MoCr2 (Fd-3m) | r²SCAN | volume per atom: 12.9 Å³/atom
cubic Pd₃Bi₃O₁₁ (No. 201) | r²SCAN | volume per atom: 12.0 Å³/atom
La2ScRh4Al (I4/mmm) | r²SCAN | volume per atom: 18.5 Å³/atom
Rb6Pb6Ti4Si2O21 (P-31m) | r²SCAN | volume per atom: 19.0 Å³/atom
Na2HgGeS4 (I-4) | r²SCAN | volume per atom: 25.1 Å³/atom
NaSrHO (Amm2) | r²SCAN | volume per atom: 16.0 Å³/atom
triclinic Ac₇Ca₁₄P₆NI₂₈ (No. 1) | r²SCAN | volume per atom: 39.4 Å³/atom
tetragonal Bi₂Sr₄O (No. 139) | r²SCAN | volume per atom: 31.6 Å³/atom
orthorhombic Ge₂SiO₆ (No. 72) | r²SCAN | volume per atom: 15.0 Å³/atom
monoclinic Cu₃POSe₃ (No. 8) | HSE06 | volume per atom: 19.4 Å³/atom
hexagonal Al₂₆LuB₅₄ (No. 191) | GGA-PBEsol | volume per atom: 8.6 Å³/atom
orthorhombic Cu₃SbTe₄ (No. 31) | r²SCAN | volume per atom: 27.8 Å³/atom
trigonal CuGe₂SiSbTe (No. 156) | r2SCAN+rVV10 | volume per atom: 24.8 Å³/atom
Cd3TeSeS (P63mc) | r2SCAN+rVV10 | volume per atom: 29.2 Å³/atom
monoclinic Sn₃GeS₈ (No. 10) | r2SCAN+rVV10 | volume per atom: 22.3 Å³/atom
monoclinic MoTaNaO₆ (No. 15) | HSE06 | volume per atom: 14.3 Å³/atom
trigonal Nb₂SnPbS₄ (No. 156) | r²SCAN | volume per atom: 21.8 Å³/atom
tetragonal AlPt₂Ti₂Sb (No. 122) | r²SCAN | volume per atom: 18.8 Å³/atom
tetragonal TaO₅As (No. 92) | r²SCAN | volume per atom: 15.6 Å³/atom
iron vanadate-I | r2SCAN+U | volume per atom: 13.0 Å³/atom [experimental value: volume 12.85 Å³/atom (diffraction)]
cubic Ru₄WSc₃ (No. 229) | r²SCAN | volume per atom: 15.7 Å³/atom
trigonal ZrMg₅₀Y₃ (No. 156) | r²SCAN | volume per atom: 23.4 Å³/atom
hexagonal Ir₇Ta (No. 187) | r²SCAN | volume per atom: 14.5 Å³/atom
stillwellite-type BaBAsO₅ | HSE06 | volume per atom: 13.8 Å³/atom [experimental value: BaBAsO5 (P31): volume 13.54 Å³/atom (diffraction)]
tetragonal Sn₂MgSrO₆ (No. 137) | r2SCAN+rVV10 | volume per atom: 12.1 Å³/atom
3R-tantalum disulfide (No. 160) | vdW-DF-cx | volume per atom: 19.0 Å³/atom [experimental value: TaS2 (Fmm2): volume 35.06 Å³/atom (diffraction)]
tetragonal Ti₄SrBa₃O₁₂ (No. 107) | r2SCAN+rVV10 | volume per atom: 12.6 Å³/atom
tetragonal HgRbI₃ (No. 123) | r2SCAN+rVV10 | volume per atom: 39.1 Å³/atom
tetragonal AlNi₄Fe (No. 123) | r²SCAN | volume per atom: 11.0 Å³/atom
rhombohedral manganese mononitride (No. 167) | r²SCAN | volume per atom: 13.1 Å³/atom
HAsO3 (C2/c) | r2SCAN+D4 | volume per atom: 9.3 Å³/atom
orthorhombic Sn₁₀In₁₂Mg₂PTe₂₃ (No. 44) | r²SCAN | volume per atom: 30.5 Å³/atom